First-principles data

Task: estimate the HSE result for MgSiO3 post-perovskite [Cmcm].
Answer: calculated minimum direct band gap 7.03 eV
In the lab, MgSiO3 (enstatite, Pbca) shows a band gap of 8.8 eV (300 K, normal-incidence specular reflectance).

Q: What does HSE give for the beryllium aluminum nitride Be$_{3}$AlN$_{3}$ [R3m, rhombohedral]?
A: The calculated minimum direct band gap is 6.32 eV.

Task: estimate the HSE result for the barium silver scandium oxide Ba$_{2}$AgScO$_{4}$ [P4/mmm, tetragonal].
Answer: calculated minimum direct band gap 3.30 eV and calculated fundamental gap including spin–orbit effects 3.11 eV

Q: What does HSE give for ordered In$_{0.5}$Al$_{0.5}$Te [P6$_{3}$mc, hexagonal]?
A: The calculated minimum direct band gap is 1.92 eV, the calculated fundamental gap including spin–orbit effects is 1.58 eV, the density ρ is 4.53 g/cm3 and the formation energy with respect to competing phases is 17 meV/atom.

Task: estimate the HSE result for Ge$_{2}$O$_{3}$ [R$\bar{3}$, rhombohedral].
Answer: calculated minimum direct band gap 4.53 eV and calculated fundamental gap including spin–orbit effects 4.16 eV

Q: What does HSE give for CsScTe2 [R-3m]?
A: The calculated minimum direct band gap is 2.22 eV, the calculated fundamental gap including spin–orbit effects is 1.29 eV, the density ρ is 4.99 g/cm3 and the formation energy with respect to competing phases is -13 meV/atom.

Task: estimate the r²SCAN result for Rb3AlO3 [P21/c].
Answer: calculated minimum direct band gap 2.87 eV

Q: What does HSE give for KCu$_{2}$AsS$_{4}$ [P3$_{1}$21, trigonal]?
A: The calculated minimum direct band gap is 2.12 eV, the calculated fundamental gap including spin–orbit effects is 2.07 eV, the density ρ is 3.58 g/cm3 and the formation energy with respect to competing phases is 16 meV/atom.

Q: What does HSE give for Ca$_{6}$La$_{14}$BeSn$_{7}$O$_{42}$ [P1, triclinic]?
A: The calculated minimum direct band gap is 5.64 eV and the density ρ is 6.16 g/cm3.

Q: What does HSE give for silicon carbide (SiC) [Pbam, orthorhombic]?
A: The calculated minimum direct band gap is 3.74 eV.
Measurements on SiC (3C, F-43m) find a smallest direct gap of 5.8 eV (X5v-X1c critical point transition, assigned with band calculation, reflectivity).

Q: What does HSE give for the lutetium iridium oxide Lu$_{15}$IrO$_{24}$ [R$\bar{3}$, rhombohedral]?
A: The calculated minimum direct band gap is 3.57 eV and the calculated fundamental gap including spin–orbit effects is 3.18 eV.

Task: estimate the HSE result for BiAlSiO5 [P21/c].
Answer: calculated minimum direct band gap 5.38 eV and calculated fundamental gap including spin–orbit effects 4.67 eV

Q: What does HSE give for the silver aluminum sulfide AgAl$_{5}$S$_{8}$ [P4$_{3}$32, cubic]?
A: The calculated minimum direct band gap is 2.21 eV, the calculated fundamental gap including spin–orbit effects is 2.20 eV, the density ρ is 3.22 g/cm3 and the formation energy with respect to competing phases is 78 meV/atom.
In the lab, Ag0.5Al2.5S4 (alloy, spinel, Fd-3m) shows a density of 3.26 g/cm³ (X-ray density).

Task: estimate the r²SCAN result for RbInW2O8 [C2/c].
Answer: calculated minimum direct band gap 3.66 eV

Q: What does HSE06+D3 give for (C$_{3}$AsN$_{3}$F$_{8}$)$_{3}$(C$_{3}$AsN$_{3}$IF$_{7}$) [P1, triclinic]?
A: The calculated minimum direct band gap is 4.22 eV, the calculated fundamental gap including spin–orbit effects is 4.00 eV, the density ρ is 2.57 g/cm3 and the formation energy with respect to competing phases is 150 meV/atom.

Q: What does HSE give for vanadium dioxide (VO$_{2}$) [P2$_{1}$/c, monoclinic]?
A: The calculated minimum direct band gap is 2.03 eV.

Q: What does r2SCAN+rVV10 give for the potassium thallium lanthanum selenide KTlLa$_{2}$Se$_{4}$ [R$\bar{3}$m, rhombohedral]?
A: The calculated minimum direct band gap is 2.66 eV.

Task: estimate the HSE result for bismuth titanate (Bi$_{4}$Ti$_{3}$O$_{12}$) [Cc, monoclinic].
Answer: calculated minimum direct band gap 3.92 eV, calculated fundamental gap including spin–orbit effects 3.34 eV, density ρ 7.92 g/cm3 and formation energy with respect to competing phases 4 meV/atom
Experimentally, Bi4Ti3O12 (orthorhombic, Aea2) has a density of 7.85 g/cm³. Experimentally, Bi4Ti3O12 (phase not stated) has a band gap of 3.1 eV.

Task: estimate the HSE result for NaSr$_{2}$GdSn$_{12}$O$_{16}$ [Pm, monoclinic].
Answer: calculated minimum direct band gap 2.34 eV

Q: What does HSE give for NBT (NaBiTi$_{2}$O$_{6}$) [Pmc2$_{1}$, orthorhombic]?
A: The calculated minimum direct band gap is 3.85 eV.
When Bi0.5Na0.5TiO3 (rhombohedral perovskite, R3c) is measured, the band gap is 3.3 eV.

Q: What does HSE give for the scandium indium selenide ScInSe$_{2}$ [R3m, rhombohedral]?
A: The calculated minimum direct band gap is 1.75 eV and the calculated fundamental gap including spin–orbit effects is 0.36 eV.

Task: estimate the HSE result for Nb2WO8 [Pmmn].
Answer: calculated minimum direct band gap 3.57 eV

Q: What does HSE give for Ga3Si4S3 [P3m1]?
A: The calculated minimum direct band gap is 1.26 eV and the calculated fundamental gap including spin–orbit effects is 1.23 eV.

Task: estimate the HSE result for Sr$_{9}$Ta$_{5}$TeO$_{24}$ [P1, triclinic].
Answer: calculated minimum direct band gap 3.99 eV and density ρ 5.99 g/cm3

Q: What does HSE give for the copper niobium molybdenum oxide CuNbMoO$_{6}$ [P2$_{1}$, monoclinic]?
A: The calculated minimum direct band gap is 1.68 eV.

Q: What does HSE give for ordered Mg$_{0.5}$Zn$_{0.5}$O [P2/m, monoclinic]?
A: The calculated minimum direct band gap is 3.67 eV.
Experiment gives Mg0.5Zn0.5O (alloy, P63mc) a band gap of 4.5 eV (film).

Q: What does r²SCAN give for Sc$_{3}$Zr$_{4}$Ir$_{4}$Cu$_{3}$Sn$_{3}$Sb$_{4}$ [C2, monoclinic]?
A: The calculated minimum direct band gap is 0.67 eV.

Task: estimate the HSE result for the yttrium rhodium oxide YRhO$_{3}$ [Cmcm, orthorhombic].
Answer: calculated minimum direct band gap 3.11 eV and calculated fundamental gap including spin–orbit effects 3.03 eV

Q: What does HSE give for the barium lead sulfide BaPbS$_{2}$ [P2$_{1}$/c, monoclinic]?
A: The calculated minimum direct band gap is 2.16 eV.

Q: What does HSE give for TlCu3Al4O12 [Im-3]?
A: The calculated minimum direct band gap is 2.90 eV.

Task: estimate the HSE result for the cesium lead tin germanide Cs$_{4}$PbSnGe$_{2}$ [I$\bar{4}$, tetragonal].
Answer: calculated minimum direct band gap 1.16 eV and calculated fundamental gap including spin–orbit effects 1.05 eV

Task: estimate the HSE result for silver hexafluorotantalate (AgTaF$_{6}$) [P4$_{2}$/mcm, tetragonal].
Answer: calculated minimum direct band gap 5.56 eV